First-principles data

At the HISS level, the (112̄0) facet of RbSbTe₂ in R3m, no. 160 (4.4 Å film) shows an ionization energy of 4.68 eV.

At the HSE06 level, Ba substituting for Sr in SrBi2O6 in P-31m (1 in 6) (remark: doubtful: it includes the strain energy of another functional's geometry) shows a ΔE_sub of 0.03 eV.

At the HISS level, an Au_Zn center in Na₂CaZn₂O₄ in C2/m, no. 12 (1 in 6) shows a calculated maximum bandgap in the neighbourhood of the Fermi energy of 2.078 eV, a calculated ε(lowest unoccupied) − ε(highest occupied) of 1.842 eV, a net spin magnetisation per cell of 1 μ_B and a maximum site-projected spin moment of 0.315 μ_B.

According to r²SCAN, the (110) facet of VPdAu in I4mm, no. 107 (13.6 Å film) has a mean NN distance of 2.681 Å, a slab thickness between the outermost nuclei of 12.33 Å and a minimum nearest-neighbour distance of 2.628 Å.

At the HSE06+D3(BJ) level, ZnPS₃ in R3̄, no. 148 shows a calculated maximum bandgap in the neighbourhood of the Fermi energy of 3.324 eV and a calculated ε(lowest unoccupied) − ε(highest occupied) of 3.324 eV. Experiment gives ZnPS3 (C2/m) a band gap of 3.5 eV.

At the PBEsol+DMFT level, Hf₂ZrTiO₈ in P4̄2m, no. 111 shows a largest long-lived d-shell local moment in the paramagnetic state of 0.000 μ_B and a largest unscreened (instantaneous) d-shell local moment of 1.181 μ_B.

At the optB86b-vdW level, Na₂CaGeCl₆ in R3, no. 146 shows a calculated maximum bandgap in the neighbourhood of the Fermi energy of 4.059 eV and a calculated ε(lowest unoccupied) − ε(highest occupied) of 4.059 eV.

At the r2SCAN+D3(BJ) level, AlSeCl in P3m1, no. 156 shows a second-order elastic constant C44 of 5.68 GPa and a Voigt-Reuss-Hill Poisson ratio ν_VRH of 0.256.

According to LDA, a Pb_In center in a sheet of InSbSe₃ (14.3% Pb) has a calculated maximum bandgap in the neighbourhood of the Fermi energy of 0.702 eV and a calculated ε(lowest unoccupied) − ε(highest occupied) of 0.000 eV.

According to r²SCAN, the (100) facet of PbSnSe₂ in P4/nmm, no. 129 (8.7 Å film) (remark: doubtful: this method may have relaxed the cell to another structure than the given one) has an electron affinity χ of 3.60 eV.

At the PBEsol level, the (11-20) surface of LiZrSe2 in P-3m1 (11.0 Å film) shows a density of states N(E) averaged over approximately EF ± 0.2 eV of 0.342 states/eV per atom.

According to PBEsol, Cu₂GeSeS₂ in Cc, no. 9 has an E_mix (ref. Cu₂GeSe₃ and Cu₂GeS₃, both Cc) of 9.453 meV per atom.

According to r2SCAN+rVV10+SOC, the (110) facet of NaRaIrH₆ in F4̄3m, no. 216 (5.6 Å film) has a surface formation energy of 0.45 J/m².

According to r²SCAN, the (110) surface of Ba5AuAg4 in P4/mmm (11.3 Å film) has a surface formation energy of 0.47 J/m².

At the optB88-vdW level, Sc₃NiIn₂ in P4/mmm, no. 123 (remark: doubtful: a missing or small moment may come from starting with too little spin, or none) shows a maximum site-projected spin moment of 0.011 μ_B.

According to r²SCAN, a Sb_Pd center (site 2 of 2) in D024 TiPd₃ in P6₃/mmc, no. 194 (1 in 36) has a ΔE_sub of 1.36 eV.